formula & symmetry & case & method & remark & result & measured \\
\hline
GaSb & - & - & rev-vdW-DF2 & - & volume per atom 29.4 Å³/atom & - \\
Ga₂AlBi₃ & P3m1 & neutral bismuth-on-gallium antisite (BiGa) (site 2 of 2), 24-atom host supercell & GGA-PBE & - & average nearest-neighbor outward relaxation at the defect site 0.278 Å; largest displacement of a host atom 0.285 Å & - \\
MnP-type NiGe(010) slab & - & slab thickness = 5.2 Å & LDA & - & surface energy σ 1.86 J/m² & - \\
HfZrNbTe₆ & - & two-dimensional crystal & GGA-PBEsol & - & lattice parameter along the a axis 3.787 Å; b 19.62 Å; vertical height h between the lowest and highest atoms 3.678 Å & - \\
HfW₃Al₂C₂ & P3m1 & neutral hafnium-on-tungsten antisite (HfW) (site 3 of 3), 32-atom host supercell & LDA & - & average nearest-neighbor outward relaxation at the defect site 0.027 Å; largest displacement of a host atom 0.080 Å & - \\
CuAu-ordered In₀.₅Ga₀.₅P & - & - & GGA-PBEsol & - & Debye characteristic temperature from elastic data 350.5 K & - \\
matlockite-type BaFCl(100) slab & - & slab thickness = 11.1 Å & GGA-PBE & - & avg. NN distance rNN 2.785 Å; distance between the top and bottom atomic planes of the slab 9.035 Å; minimum distance between any two atoms 2.519 Å & - \\
BaSr₂MgGe₂O₈ & P-3m1 & substitutional fluorine impurity at the oxygen site (FO) (2-fold site), 1-in-16 replacement & GGA-PBE & doubtful & net spin magnetic moment per cell 0.125 μ_B; maximum spin magnetic moment on a single atom 0.015 μ_B & - \\
rocksalt VC(001) slab & Fm-3m & slab thickness = 6.2 Å & LDA & doubtful: it includes the strain energy of another functional's geometry & surface energy σ 1.83 J/m² & VC (Fm-3m): mean surface energy = 1.35 J/m² \\
β-GaS & - & - & PBE+D3 & - & calculated energy band gap 1.51 eV & band gap = 2.62 eV (beta, hexagonal layered, single crystal, 10 K, optical transmission) \\
ordered In₀.₅Ga₀.₅P₀.₅As₀.₅ & Cm & substitutional mercury impurity at the indium site (HgIn) (next to 1 As and 3 P), 1-in-9 replacement & GGA-PBE & - & lattice parameter along the a axis 13.70 Å; b 4.120 Å; unit-cell edge length c 11.72 Å; average nearest-neighbor distance at the 4-coordinate dopant site 2.568 Å; ΔV_atom/V_atom -0.237 % & - \\
CoNiSi₄ & R-3m & neutral silicon-on-nickel antisite (SiNi), 24-atom cell, chemical potentials of the pure elements & r²SCAN & - & defect formation enthalpy ΔHf 3.48 eV & - \\
GeSiO4 & Cmmm & (010) surface, 12.3 Å film & PBE0@PBE & - & EA 4.54 eV & - \\
In₃Al₂GaP₃As₃ & Cm & - & HSEsol & - & calculated energy band gap 1.26 eV & - \\
ε-FeSi(001) slab & - & slab thickness = 11.1 Å & rev-vdW-DF2 & doubtful: it includes the strain energy of another functional's geometry & surface energy σ 2.71 J/m² & - \\
Sn2S3Se & Cm & sheet, 2 layers & r2SCAN+rVV10 & - & hole effective mass mh* harmonically averaged over directions 0.467 mₑ & - \\